ScSrS2 (R-3m); SCAN; volume 22 Å³/atom
chalcopyrite SnZnP2, (110) plane strained biaxially by +3%, remaining dimensions unchanged; hybrid DFT (HSE06); calculated smallest direct gap 1.250 eV; energy relative to the unstrained cell 21.07 meV/atom; mean in-plane stress, positive in tension 4.730 GPa; vs experiment: unstrained SnZnP2 (chalcopyrite, I-42d): band gap = 1.6 eV
CoRuBa2O6 (Fm-3m); MACE-MPA-0 (machine-learned potential); shear modulus (Hill average) 37.60 GPa; Young's modulus (Hill average) 102.0 GPa; elastic constant C11 138.4 GPa; elastic constant C12 107.7 GPa; elastic constant C44 67.37 GPa; Poisson's ratio (Hill average) 0.356
Al3Ni2Ir3Ti2 (P4mm); PET-OMat-S (machine-learned potential); shear modulus (Hill average) 81.73 GPa; Young's modulus (Hill average) 215.1 GPa; elastic constant C11 306.0 GPa; elastic constant C12 128.2 GPa; elastic constant C13 155.7 GPa; elastic constant C33 261.6 GPa
C12H12Br4CuN2 (P-1), at 8 GPa; DFT (r2SCAN); density of states within about 0.4 eV of the Fermi level 0.076 states/eV per atom
coloradoite (HgTe); AM05; calculated band gap 0.0 eV; vs experiment: band gap = 0.0 eV (zincblende, 298 K, zero-gap, direct)
PtV3B4 (Pmmm), biaxial ε∥ = -1.5%, (001) plane; DFT (PBEsol); density of states within about 0.2 eV of the Fermi level 0.808 states/eV per atom; energy relative to the unstrained cell 5.182 meV/atom; mean in-plane stress, positive in tension -5.585 GPa
Pd5CoSi3 (I-4m2); DFT (PBEsol); elastic constant C33 296.4 GPa; elastic constant C44 51.63 GPa; Poisson's ratio (Hill average) 0.353; longitudinal speed of sound in a polycrystal 5.577 km/s; transverse speed of sound in a polycrystal 2.660 km/s; elastic Debye temperature 365.5 K